| crystal | symmetry | method | V(300 K) from r2SCAN with phonon contributions [A^3/atom] | measured |
|---|---|---|---|---|
| CsDyCdTe₃ | Cmcm | r2SCAN+rVV10, at 300 K with vibrations | 37.48 | - |
| NaCl-type scandium monobismuthide | - | r2SCAN+rVV10, at 300 K with vibrations | 27.08 | - |
| LiEuSn | Pnma | r2SCAN, at 300 K with vibrations | 26.85 | - |
| CaThNb2O8 | C2 | r2SCAN, at 300 K with vibrations | 13.23 | - |
| Fe6Ga | R-3m | r2SCAN, at 300 K with vibrations | 12.08 | - |
| Cu₃Ag | P4/nmm | r2SCAN, at 300 K with vibrations | 13.15 | - |
| FeB-type HfSi | Pnma | r2SCAN, at 300 K with vibrations | 17.07 | volume = 16.97 Å³/atom (diffraction) |
| V6MnGa | Pm-3 | r2SCAN, at 300 K with vibrations | 13.30 | - |
| MgTaN₂ | I4₁/amd | r2SCAN, at 300 K with vibrations | 10.29 | - |
| SiSeS | P21/c | r2SCAN+rVV10, at 300 K with vibrations | 25.07 | - |
| ScTi₄S₈ | R3̄m | r2SCAN, at 300 K with vibrations | 19.23 | - |
| SrRh₆B₄ | P6/mmm | r2SCAN, at 300 K with vibrations | 14.20 | - |
| Sc2Hf2N3 | C2/m | r2SCAN, at 300 K with vibrations | 13.34 | - |
| Sc₂NiGa₈ | P4/mmm | r2SCAN, at 300 K with vibrations | 16.53 | - |
| Mg5Pd10Si16 | F-43m | r2SCAN, at 300 K with vibrations | 16.24 | volume = 16.09 Å³/atom (diffraction) |
| ZrTi₅N₄ | C2/m | r2SCAN, at 300 K with vibrations | 12.01 | - |